DFT results

When layered hexagonal GaN co-doped with 4.17 cat% Ca and 4.17 cat% Zr, held flat (0 GPa, Ga44Ca2Zr2N48 quasirandom supercell, single configuration) is calculated with DFT (LDA) (remark: not checked against measurements), the cell parameter a is 3.329 Å and the lattice parameter c is 4.646 Å.
We ran DFT-r2SCAN on perovskite NiCaH3 and found that its unit-cell edge length a is 3.499 Å. Measurements on it find a = 3.551 Å (diffraction).
When polar orthorhombic (Pca21) HfO2 with Cd on 6.25% of the cation sites and compensating vacancies on 3.12% of the O sites (stress-free, one quasi-random Hf30Cd2O62 cell) is calculated with r2SCAN+rVV10 (remark: not checked against measurements), the cell parameter a is 5.234 Å, the b-axis lattice constant is 5.015 Å and the lattice parameter c is 5.082 Å.
When cubic (zinc blende) Al0.67Sc0.33N with 8.33% cation substitution by Be and 8.33% anion substitution by O (0 GPa, Al28Sc16Be4N44O4 quasirandom supercell, single configuration) is calculated with DFT (LDA) (remark: not checked against measurements), the cell parameter a is 4.470 Å.
When rutile TiO2 with 1 Al for Ti and 1 F for O in 8 formula units (lowest arrangement found, (110) film clamped to the lattice of RuO2, space group Cm, the ideal rutile cell's axes a ≤ b) is calculated with r2SCAN+rVV10 (remark: not checked against measurements), the lattice parameter along the a axis is 4.482 Å, the b-axis length is 4.482 Å, the c is 3.106 Å, the formula-unit volume is 31.18 Å^3 and the max(abs(α − 90°), abs(β − 90°), abs(γ − 90°)) is 1.3 °.
When B3-type AlN with cation-site occupancies of 4.17% Mg and 4.17% Sn (0 GPa, Al44Mg2Sn2N48 quasirandom supercell, single configuration) is calculated with DFT-PBEsol (remark: not checked against measurements), the cell parameter a is 4.412 Å.
We ran DFT (LDA) on polar orthorhombic (Pca21) ZrO2 with Sr on 3.12% of the cation sites and Mo on 3.12% of the cation sites (stress-free, one quasi-random Zr30SrMoO64 cell) (remark: not checked against measurements) and found that its cell parameter a is 5.222 Å, its b-axis lattice constant is 5.028 Å and its lattice parameter c is 5.046 Å.
We ran DFT-r2SCAN on gallium(III) phosphide (GaP) and found that its unit-cell edge length a is 5.467 Å. In experiments on it, a = 5.45 Å (zincblende, table headed low temperature).
We ran DFT-PBEsol on polar o-ZrO2 with 3.12% of the cations replaced by Mg and 1.56% of the O sites left vacant as compensation ((111) film, biaxial strain ε = -3%, one quasi-random cation arrangement in a Zr31MgO63 cell) (remark: not checked against measurements) and found that its cell parameter a is 5.182 Å, its b-axis lattice constant is 5.009 Å and its lattice parameter c is 5.036 Å.
When polar orthorhombic HfO2 (space group 29) with a cation-site Ce fraction of 6.25% ((111) film, biaxial strain ε = -3%, one quasi-random cation arrangement in a Hf30Ce2O64 cell) is calculated with DFT-PBEsol (remark: not checked against measurements), the cell parameter a is 5.173 Å, the b-axis lattice constant is 5.000 Å and the lattice parameter c is 5.035 Å.
We ran r2SCAN+rVV10 on wurtzite AlN with Sc on 8.33% of the cation sites ((0001) film at +2% biaxial strain, one quasi-random Al44Sc4N48 cell) (remark: not checked against measurements) and found that its cell parameter a is 3.205 Å and its lattice parameter c is 4.912 Å.
When Lu-doped layered hexagonal Ga0.75Sc0.25N (4.17% of cation sites, layers held flat) (0 GPa, Ga34Sc12Lu2N48 quasirandom supercell, single configuration) is calculated with DFT-PBEsol (remark: not checked against measurements), the cell parameter a is 3.442 Å and the lattice parameter c is 4.572 Å.
We ran DFT-r2SCAN on InCu2Y2 [P4/mbm] and found that its unit-cell edge length a is 7.504 Å and its c is 3.747 Å.
We ran DFT (LDA) on rutile TiO2 with 2 Ti replaced by Al and 1 oxygen vacancy in a supercell of 8 formula units ((001) epilayer, -1% biaxial strain, most stable atomic arrangement identified, sp. gr. Cm, ideal rutile crystal axes chosen so that a ≤ b) (remark: not checked against measurements) and found that its lattice parameter along the a axis is 4.459 Å, its b-axis length is 4.459 Å, its c is 2.948 Å, its formula-unit volume is 29.30 Å^3 and its max(abs(α − 90°), abs(β − 90°), abs(γ − 90°)) is 1.7 °.
When AuAgCs2Cl6 [Fm-3m] is calculated with DFT-r2SCAN (remark: without dispersion, so weakly bound layers or chains may lie too far apart), the unit-cell edge length a is 10.298 Å. In experiments on AuAgCs2Cl6 (Fm-3m), a = 10.45 Å (diffraction).
We ran DFT (LDA) on polar o-Hf0.5Zr0.5O2 with 6.25% of the cations replaced by Ca and 3.12% of the O sites left vacant as compensation (0 GPa, Hf15Zr15Ca2O62 quasirandom supercell, single configuration) (remark: not checked against measurements) and found that its cell parameter a is 5.201 Å, its b-axis lattice constant is 5.002 Å and its lattice parameter c is 5.055 Å.